DFT results

Formula	Symmetry	Case	Functional	Remark	Result	experiment
MoSnS4	P-6m2	-	r2SCAN+D3(BJ)	-	energy of formation -0.6 eV/atom	-
Al6WNb	Cmmm	neutral antisite aluminum on the niobium sublattice, 32-atom cell, from the pure elements	PET-OMat-S (machine-learned potential)	-	defect formation energy 2.5 eV	-
Nb2Zr4C3N3	Pm	-	DFT-PBE	-	volume 12 Å³/atom	-
SnTiZr2N4Cl4	Fmm2	sheet, 3 layers	DFT (LDA)	doubtful	electron affinity 5.6 eV	-
SnNaN	P6_3mc	(11-20) slab, 6.6 Å film	DFT-r2SCAN	-	electron affinity 2.6 eV	-
Cu2La	P6/mmm	-	DFT-PBEsol	-	volume 20 Å³/atom	volume = 20.81 Å³/atom (diffraction)
AlScGa2O6	Cm	-	DFT-PBE	-	mean electron mass 0.35 m_e	-
PtSnSe4	P2/m	zirconium-on-tin substitution, 1 in 4	rev-vdW-DF2	-	substitution energy -2.2 eV	-
LaLuB12	Fm-3m	-	DFT-r2SCAN	-	volume 10 Å³/atom	-
V	Im-3m	-	DFT (LDA)	-	density of states within about 0.4 eV of the Fermi level 1.620 states/eV per atom	-
Ge2Sb2Se5	Cm	-	DFT-PBEsol	-	lattice constant a 12.55 Å; lattice constant b 5.651 Å; lattice constant c 8.902 Å; density 5.686 g/cm³; mean distance to the nearest neighbour 2.631 Å; mean distance from Sb to its 6 nearest neighbours 2.855 Å	-
InAl5P3As3	Pm	-	PBE0	-	calculated band gap 2.7 eV	-
RuTiSn2Ba4O12	I4/mmm	-	DFT-PBE	-	largest spin moment on one atom 1.373 μB; energy of mixing from Ba2SnTiO6 and Ba2SnRuO6 in the P4/mmm structure -4.510 meV/atom	-
Cu3Ni2	R-3m	platinum-on-nickel substitution, 7.14% Pt	DFT (LDA)	-	density of states within about 0.4 eV of the Fermi level 0.836 states/eV per atom	-
Ga4Ti2Y	I4/mmm	(101) slab, 4.2 Å film	DFT (LDA)	-	density of states within about 0.2 eV of the Fermi level 1.637 states/eV per atom	-
ZrTi3N4	Pm-3m	V substituting for Zr, 1 in 4	DFT-r2SCAN	-	lattice constant a 4.313 Å; mean distance from the doped site to its 6 nearest neighbours 2.100 Å; change in volume per atom -2.452 %	-
InVC2	R3m	-	DFT-PBEsol	-	lattice constant a 3.404 Å; lattice constant c 16.30 Å; density 5.780 g/cm³; mean distance to the nearest neighbour 1.942 Å; shortest distance between two atoms 1.789 Å	-
palladium thiophosphate	P-3m1	neutral phosphorus vacancy, 26-atom cell	DFT-PBE	doubtful: the moment doesn't fit the electron count, so bands are partly filled on this k-mesh	net spin moment of the cell 0.863 μB; largest spin moment on one atom 0.202 μB	-
InMg5	P-62m	(10-10) slab, 4.8 Å film	DFT-PBE	-	surface energy 0.7 J/m2	-
InGaAsBi	Pmm2	tin-on-indium substitution, 25% Sn	DFT-PBE	-	density of states within about 0.4 eV of the Fermi level 0.189 states/eV per atom	-
scheelite hafnium germanate	-	(001) slab, 10.4 Å film	DFT-PBE	-	calculated smallest direct gap 4.003 eV	-
GeSi3O8	P2/m	-	HSE06@PBE	-	calculated band gap 5.5 eV	-
manganese ditelluride	Pa-3	(001) slab, 10.1 Å film	DFT-PBE	-	distance between the film's outermost nuclei 8.600 Å	-
tantalum carbide	-	(001) film, about 11 Å thick, with Ti for the outermost Ta	DFT-PBE	-	mean distance to the nearest neighbour 2.159 Å; height between the outermost atoms 8.885 Å; distance from a replaced site to the nearest atom of the rest of the film 2.083 Å	-